DFT results

Ru2CoNi2Al3 (R3m) (+1% uniaxial strain along [1-100]) was studied in HSEsol (remark: doubtful: the cells may be in different spin or electronic states, so their differences needn't come from the stated change), where its density of states within about 0.2 eV of the Fermi level equals 0.242 states/eV per atom, its spin polarisation near the Fermi level equals -19.89 % and its largest spin moment on one atom equals 2.344 μB.
BaMn₂O₈ (P-3m1) was studied in rVV10, where its formation energy equals -1.77 eV/atom.
TiGeO₄ (Cmmm) (lattice parameters set to ZrGeO₄ values) was studied in LDA, where its hole mass (harmonic mean over directions) equals 1.748 m_e.
Within WC, cubic CdSe (F-43m) is found to have a calculated band gap of 0.42 eV. When it is measured, the band gap is 1.7 eV (zincblende, 300 K).
Within r²SCAN, Pd₃NiAu₂ (P4/mmm) (lattice parameters set to Pd₃NiCu₂ values) is found to have a bulk modulus of 354 GPa.
Within HSE06, Ta2NiMo6 (C2/m) is found to have a volume of 15.5 Å³/atom.
VNi₂Si₃ (Ibam) was studied in LDA (remark: doubtful: it includes the strain energy of another functional's geometry), where its formation energy equals -0.33 eV/atom.
Within LAK, LaPtBiO (P4/nmm) is found to have a density of states within about 0.2 eV of the Fermi level of 0.412 states/eV per atom.
Sn₂Mn₃S₃Se₂ (R3m) was studied in PBEsol, where its density of states within about 0.2 eV of the Fermi level equals 0.560 states/eV per atom, its spin polarisation near the Fermi level equals -25.74 % and its largest spin moment on one atom equals 3.998 μB.
Cd₃BeS₂Te₂ (Pm) was studied in r²SCAN, where its mean electron effective mass equals 0.16 m_e.
Ga₇P₂As₂Sb₃ (R3m) was studied in MACE-MPA-0 (machine-learned potential), where its shear modulus (Hill average) equals 28.33 GPa, its Young's modulus (Hill average) equals 72.61 GPa, its elastic constant C11 equals 96.42 GPa, its elastic constant C12 equals 35.31 GPa, its elastic constant C13 equals 30.19 GPa and its elastic constant C33 equals 114.6 GPa.
Within PBEsol, Mn4GaAl3 (Pmmm) (spins alternating (010) planes) is found to have a volume of 12.9 Å³/atom.
PdAgCuO₄ (Imma) (under biaxial strain of +1% in the (001) plane) was studied in MACE-MPA-0 (machine-learned potential), where its energy relative to the unstrained cell equals 0.693 meV/atom and its mean in-plane stress, positive in tension equals 0.868 GPa.
V₃WSi₂C₆ (P3m1) (P3m1-type order, 17% pairs of dissimilar atoms) was studied in MACE-MPA-0 (machine-learned potential), where its energy relative to the P3m1 order with 0% unlike pairs equals -28.74 meV/atom.
CsAsF₄ (C2) was studied in HSE06, where its mean electron effective mass equals 1.30 m_e.
Within evGW@r2SCAN, C6H4F8N2O6 (P-1) (+1.6% biaxial strain in the (100) plane, other dimensions held) is found to have a calculated band gap of 10.52 eV.
InS (Pnnm) was studied in HSE06, where its calculated smallest direct gap equals 2.675 eV and its hole mass (harmonic mean over directions) equals 0.674 m_e. As measured, InS (Pnnm) has a smallest direct gap of 2.44 eV (single crystal, 300 K, optical measurements).
GeH3Cl (Cmc21) (at 1 GPa) was studied in HSE06+D3 (remark: without LO-TO splitting), where its highest zone-center phonon frequency equals 2239 cm-1.
Within SevenNet-l3i5 (machine-learned potential), Ba₂PBr (R-3m) is found to have a lowest optical phonon at the zone centre (negative if imaginary) of 58.02 cm⁻¹.
Within HSE06, Sr₂CuInO₃S (P4/nmm) is found to have a calculated smallest direct gap of 2.007 eV and a median energy of the optical transitions of 8.165 eV. Experiment gives it a band gap of 2.29 eV (powder, diffuse reflectance).
Within PBEsol, RhCo₃Al₄ (P4/mmm) (+1.5% [001] uniaxial strain) is found to have a density of states within about 0.2 eV of the Fermi level of 0.525 states/eV per atom, an energy relative to the unstrained cell of 1.899 meV/atom and a uniaxial stress, positive in tension of 3.364 GPa.
Ge₄Sn₄S₂Te₅Se (P2/m) (under biaxial strain of -1.5% in the (001) plane) was studied in SOGGA, where its volume equals 24.9 Å³/atom.
Within GW (G0W0@r2SCAN), CsAuSe2 (P4/mbm) (at 1 GPa) is found to have a calculated band gap of 2.17 eV.
BaZnGeS4 (P21/m) was studied in r²SCAN, where its density equals 3.807 g/cm³, its mean distance to the nearest neighbour equals 2.365 Å, its lattice constant a equals 6.042 Å, its lattice constant b equals 7.271 Å, its lattice constant c equals 8.250 Å and its β of the conventional cell equals 103.8 °.
MoPO₅ (C2/c) (at 2 gigapascals) was studied in N12, where its largest spin moment on one atom equals 0.841 μB.
Within r²SCAN, WCu₃ (Fm-3m) is found to have a lattice constant a of 5.863 Å, a density of 12.34 g/cm³, a mean distance to the nearest neighbour of 2.539 Å, a shortest distance from Cu to its first shell of neighbours of 2.539 Å and a longest distance from Cu to its first shell of neighbours of 2.539 Å.
Within PBEsol, BaPt2P (I41/amd) is found to have an elastic constant C33 of 221.9 GPa, an elastic constant C44 of 12.31 GPa, a Poisson's ratio (Hill average) of 0.395, a longitudinal speed of sound in a polycrystal of 3.692 km/s, a transverse speed of sound in a polycrystal of 1.540 km/s and an elastic Debye temperature of 175.8 K.
Within LDA, Hf₃SnSe₃Te₅ (P3m1) (at 3 gigapascals) is found to have a calculated band gap of 0.00 eV.
BaHOBr (P6₃mc) was studied in PBEsol, where its shear modulus (Hill average) equals 9.04 GPa, its Young's modulus (Hill average) equals 24.73 GPa, its elastic constant C11 equals 51.95 GPa, its elastic constant C12 equals 26.11 GPa and its elastic constant C13 equals 16.95 GPa.
Within PBEsol, LiGa2PSe2 (I-4m2) is found to have an elastic constant C13 of 33.63 GPa, an elastic constant C33 of 67.99 GPa, an elastic constant C44 of 19.45 GPa, a median energy of the optical transitions of 4.863 eV, a Poisson's ratio (Hill average) of 0.300 and a longitudinal speed of sound in a polycrystal of 4.364 km/s.
InBN₂ (P3m1) was studied in PET-OMat-S (machine-learned potential) (remark: without LO-TO splitting), where its highest zone-center phonon frequency equals 1126 cm-1.
Y₃Sc₃AsSe₅ (Cm) (lattice parameters set to Y₃Sc₃AsS₅ values) was studied in HSE06, where its calculated band gap equals 0.00 eV.